Experiment gives LaCoO3 (Pm-3m) a volume of 11.15 Å³/atom (diffraction). LaCoO3 (space group Pnma) was studied in DFT-r2SCAN, where its average volume per atom equals 11.0 Å³ per atom.